BaV2O6·H2O (space group P212121) by MS2 -> rigidity modulus μ of the isotropic aggregate 17.1 GPa, isotropic Young's modulus 43.6 GPa, ν (polycrystalline) 0.278, elastic stiffness constant C11 61.0 GPa, elastic stiffness constant C12 28.5 GPa, elastic stiffness constant C13 22.3 GPa
tetragonal lithium gadolinium tetrafluoride (LiGdF4) (space group I41/a) by r2SCAN0 -> calculated energy band gap 11.37 eV
monoclinic diarsenic tritelluride by LDA -> mean atomic volume 26.8 Å^3/atom; vs expt.: volume = 28.35 Å³/atom (300 K, diffraction)
B2 TiNi (space group Pm-3m) by PET-OMat (a learned potential that was trained on PBE), at its own relaxed structure and not DFT's -> mean atomic volume 13.6 Å^3/atom; vs expt.: TiNi (P21/m): volume = 13.69 Å³/atom (diffraction)
tetragonal CeRu2Si2 (cerium ruthenium silicide) (space group I4/mmm) by MS2 -> net magnetic moment μ 0.18 μB per atom
covellite CuS (space group P63/mmc) by r2SCAN+rVV10 (remark: without LO-TO splitting) -> maximum zone-center phonon frequency (no LO-TO splitting) 454 cm⁻¹; vs expt.: CuS (hexagonal, P63/mmc): highest zone-centre phonon = 474 cm⁻¹ (film, Raman spectroscopy)
cubic CoPt3 intermetallic (space group Pm-3m) by r2SCAN+D4 -> rigidity modulus μ of the isotropic aggregate 99.7 GPa, isotropic Young's modulus 264 GPa, ν (polycrystalline) 0.324, elastic stiffness constant C11 348 GPa, elastic stiffness constant C12 201 GPa, elastic stiffness constant C13 201 GPa; vs expt.: C11 = 297 GPa (L12 ordered (Cu3Au type), single crystal, 300 K, inelastic neutron scattering)
orthorhombic ZrSnS3 (zirconium tin sulfide) (space group Pnma) by rVV10 -> mean atomic volume 24.5 Å^3/atom; vs expt.: volume = 23.63 Å³/atom (295 K, diffraction)
wurtzite aluminium nitride by r2SCAN0 -> a-axis lattice constant 3.092 Å, lattice parameter c 4.947 Å; vs expt.: a = 3.112 Å (wurtzite)
CsCl-type TiCo by B3LYP -> mean atomic volume 13.9 Å^3/atom
half-Heusler ErPdSb by PBEsol -> formation enthalpy -1.15 eV/atom
hcp elemental cadmium by vdW-DF-cx -> rigidity modulus μ of the isotropic aggregate 24.9 GPa, isotropic Young's modulus 65.0 GPa, ν (polycrystalline) 0.305, elastic stiffness constant C11 127 GPa, elastic stiffness constant C12 50.7 GPa, elastic stiffness constant C13 35.9 GPa; vs expt.: shear modulus = 25 GPa (hcp, 300 K, approximate), Young's modulus = 63 GPa, Poisson's ratio = 0.3 (polycrystal, 295 K), C11 = 114.5 GPa (hexagonal, single crystal, 300 K), C12 = 40.4 GPa (hcp, single crystal, 298 K), C13 = 40.6 GPa (single crystal, 298 K)
hexagonal W5B21 (tungsten boride) (space group P63/m) by r2SCAN+D4 -> formation enthalpy -0.24 eV/atom
tetragonal silver indium disulfide by PBE0 -> calculated Eg^dir 2.17 eV; vs expt.: band gap = 1.87 eV (300 K)
Heusler Co2TiSn by PET-OMATPES (a learned potential that was trained on r2SCAN), at its own relaxed structure and not DFT's -> formation enthalpy -0.39 eV/atom; vs expt.: formation enthalpy = -154 kJ/mol (powder, 298 K, high-temperature direct synthesis calorimetry)
chalcopyrite copper aluminum selenide (space group I-42d) by r2SCAN -> a-axis lattice constant 5.590 Å, lattice parameter c 11.039 Å; vs expt.: a = 5.607 Å